Q: What does HSE06 hybrid DFT give for PdIn2 (I4/mcm, #140) ((100)-plane biaxial strain: +1.6%, cell clamped out of plane)?
A: The lowest optical phonon at the zone centre (negative if imaginary) is 73.10 cm⁻¹.

Q: What does HSEsol+SOC give for InAl4SbAs4 (R3m)?
A: The calculated smallest direct gap is 1.182 eV.

Task: estimate the r2SCAN meta-GGA result for L12 HfIr3.
Answer: volume 15 Å³ per atom
When it is measured, the volume is 15.13 Å³/atom (diffraction).

Q: What does PET-OMat-S (machine-learned potential) give for Ta8Ag (I4/mmm, #139)?
A: The energy of formation is 0.1 eV per atom.

Task: estimate the DFT (PBEsol) result for CaLaCoCu (Amm2).
Answer: elastic Debye temperature 230.7 K

Task: estimate the HSE06 hybrid DFT result for HfAgGa (P-6m2, #187) (remark: doubtful: it includes the strain energy of another functional's geometry).
Answer: energy of formation -0.3 eV per atom

Q: What does HSE06 hybrid DFT give for CaF2 (Fm-3m, #225)?
A: The calculated band gap is 9.3 eV.
As measured, it has a band gap of 12.11 eV (fluorite, 298 K).

Q: What does DFT (PBEsol) give for MgB2C2 (I4/mcm, #140)?
A: The mean electron mass is 0.27 electron masses.

Q: What does DD-r²SCANH+SOC give for InTe (C2/m, #12)?
A: The calculated band gap is 1.5 eV.
As measured, InTe (I4/mcm) has a band gap of 0.22 eV (polycrystal, optical absorption).

Q: What does MN15 give for stannite-type Cu2ZnGeTe4?
A: The calculated smallest direct gap is 1.879 eV.

Q: What does HSE06 hybrid DFT give for SnB2O3Br2 (P31m)?
A: The mean electron mass is 1.40 electron masses.

Task: estimate the HSE06 hybrid DFT result for YNiCu (P-6m2).
Answer: energy of formation -0.3 eV per atom